Crystal & Symmetry & System & Functional & Remark & Result & measured \\
\hline
LaPdSi₂ & Cmcm & under biaxial strain of +1.5% in the (001) plane & CHGNet 0.3.0 (machine-learned potential) & - & elastic strain energy 2.534 meV/atom; average in-plane stress (σxx + σyy)/2 (tensile > 0) 1.363 GPa & - \\
1T-TiS₂ & - & - & LDA & - & bulk modulus B0 52 GPa & bulk modulus = 45.9 GPa (by x-ray diffraction under pressure) \\
TiNiSi3 & Cmmm & - & PET-OMat-S (machine-learned potential) & - & volume per atom 14.3 Å³ per atom & - \\
C₆H₃Br₃ & C2/c & - & HSE06+D3 & - & computed minimum direct band gap 4.505 eV; directionally averaged hole effective mass (harmonic mean) 1.753 m_0 & - \\
Mo₂RuNiSi₂ & F4̄3m & - & PBEsol & - & formation enthalpy -0.10 eV/atom & - \\
Pb₂LiCuS₂F₂ & P4̄m2 & under biaxial strain of -3.6% in the (001) plane & CHGNet 0.3.0+D3(BJ) (machine-learned potential) & - & elastic strain energy 7.693 meV/atom; average in-plane stress (σxx + σyy)/2 (tensile > 0) -2.000 GPa & - \\
magnesite (MgCO3) & R-3c & - & PBEsol & without LO-TO splitting & ω_max(Γ) 1448 1/cm & highest zone-centre phonon = 1446 cm⁻¹ (single crystal, Raman) \\
Pb₂ZrSnO₆ & P4/mmm & - & evGW@r2SCAN & - & computed minimum direct band gap 2.901 eV; median of the optical transition energies 6.773 eV & - \\
ordered ZnS₀.₄Se₀.₂Te₀.₄ & Cm & - & PET-OMAD-S (machine-learned potential) & - & GH 27.26 GPa; aggregate Young's modulus Y (VRH) 71.02 GPa; Poisson's ratio (Hill) 0.303; vL (polycrystal) 4.298 km s⁻¹; aggregate shear-wave velocity VS 2.286 km s⁻¹; elastic Debye temperature θD 267.1 K & - \\
MnCu₄Al₅ & P4/mmm & under biaxial strain of -1.5% in the (100) plane & GAM & - & spin polarization near the Fermi level -16.34 %; largest single-site spin moment (m_max) 2.531 μB & - \\
ZrRh₄Ga₃ & R3̄m & under biaxial strain of +1% in the (0001) plane & r2SCAN & - & mean density of states in a window of roughly ±0.2 eV centred on EF 0.554 states/eV per atom; elastic strain energy 2.442 meV/atom; average in-plane stress (σxx + σyy)/2 (tensile > 0) 2.933 GPa & - \\
CSe₂ & Cmce & - & HSE06 & doubtful: it includes the strain energy of another functional's geometry & total energy with respect to the P42/mnm structure -7.80 meV/atom & - \\
CoNi₅ & Cmmm & - & MEAM (force field) & - & GH 93.20 GPa; aggregate Young's modulus Y (VRH) 240.8 GPa; Poisson's ratio (Hill) 0.292; vL (polycrystal) 5.972 km s⁻¹; aggregate shear-wave velocity VS 3.237 km s⁻¹; elastic Debye temperature θD 484.1 K & - \\
C₄H₄GaI₃N₂ & P1̄ & - & r2SCAN+D3(BJ) & - & CBM effective mass 5.00 m_0 & - \\
NaCl₃ & R3̄m & [11̄00] axis strained uniaxially by +0.5% & MS1 & doubtful: the cells may differ in a second way, such as a distortion that only some of them made, so their differences needn't come from the stated change & directionally averaged hole effective mass (harmonic mean) 2.581 m_0; elastic strain energy -0.531 meV/atom; uniaxial stress σ (positive in tension) 0.262 GPa & - \\
Mo3VSe3Te5 & P3m1 & - & rev-vdW-DF2 & - & net spin moment 0.07 μ_B/atom & - \\